## trigonal Sc5PtP (P3m1)
DFT (r2SCAN) results
net moment: 0.14 μB per atom

## monoclinic CuNiCo3O8 (Cm), element: Li
derived from the filling of voids (a learned potential's choice of filling) results
capacity on filling it with Li: 62 mAh/g

## monoclinic Ba2Ca(BO3)2 (C2/m)
DFT (r2SCAN) results
shear modulus: 38 GPa
Young's modulus: 99 GPa

## hexagonal Li2TaNbSe4 (P-6m2)
r²SCAN+rVV10 results
volume: 18.0 Å³ per atom

## cubic KSrAlH6 (F-43m)
DFT (r2SCAN) results
density: 2.38 g/cm³
energy above competing phases: 4 meV/atom
cohesive energy: 2.67 eV/atom

## In3O4F (C2/m), start: HSE06
GW (G₀W₀@HSE06) results
calculated band gap: 3.11 eV

## tetragonal CaCe2Os3Si3 (P4/nmm)
DFT (r2SCAN) results
net moment: 0.26 μB per atom

## tetragonal UNBr (P4/nmm)
hybrid DFT (HSE06) results
calculated least direct gap: 1.70 eV

## rhombohedral SrBiO3 (R-3)
r²SCAN+U results
volume: 15.7 Å³ per atom
measured: SrBiO3 (P21/c): volume = 15.38 Å³/atom (diffraction)

## boron carbide (B13C2)
DFT (r2SCAN) results
bulk modulus: 230 GPa
measured: bulk modulus = 239 GPa (trigonal boron carbide, ordered, single crystal, 293 K, single-crystal XRD in diamond anvil cell)

## rhombohedral SnBi2 (R3m)
DFT (r2SCAN) results
energy of formation: 0.04 eV per atom

## rhombohedral TlFeF6 (R-3)
PBE0 results
calculated band gap: 5.04 eV

## tetragonal Fe2Ga9 (I4/mmm)
DFT (r2SCAN) results
largest atomic moment: 2.26 μB
magnetisation: 0.00 T
size of the spin polarisation at Fermi level: 0.0 %
lead of parallel spins over the best other order: -58 meV per magnetic atom

## monoclinic SrYb4Si5O17 (P21/m)
DFT (r2SCAN) results
energy of formation: -3.29 eV per atom

## orthorhombic Cs2ScInSe4 (Fddd)
DFT-PBE results
net moment: 0.00 μB per atom

## orthorhombic LiGaSn2 (C2221), NM calculation
DFT (r2SCAN) results
calculated band gap: 0.47 eV

## orthorhombic LuMgAl (Imma)
DFT-PBE results
density: 5.74 g/cm³
energy above competing phases: 39 meV/atom
cohesive energy: 3.26 eV/atom
states at Fermi level: 0.74 per eV per atom

## MgB2C2 (Pnnm)
DFT (r2SCAN) results
density: 2.53 g/cm³
energy above competing phases: -113 meV/atom
cohesive energy: 6.09 eV/atom

## Er2Yb2Mg3 (I4/mmm)
DFT-PBE results
shear modulus: 17 GPa
Young's modulus: 43 GPa

## BaLaCuO2(BO3) (P4bm)
DFT (r2SCAN) results
energy of formation: -2.73 eV per atom

## monoclinic IrBi2 (P21/c)
DFT-PBE results
energy of formation: -0.01 eV per atom

## orthorhombic In2PS (Amm2)
DFT (r2SCAN) results
density: 4.36 g/cm³
energy above competing phases: 36 meV/atom
cohesive energy: 3.29 eV/atom

## tetragonal Cs3MnF7 (P4/mbm)
r²SCAN+U results
remark: the magnetic order is undecided
net moment: 0.27 μB per atom

## Co2S7 (P21/m)
r²SCAN+rVV10 results
volume: 17.9 Å³ per atom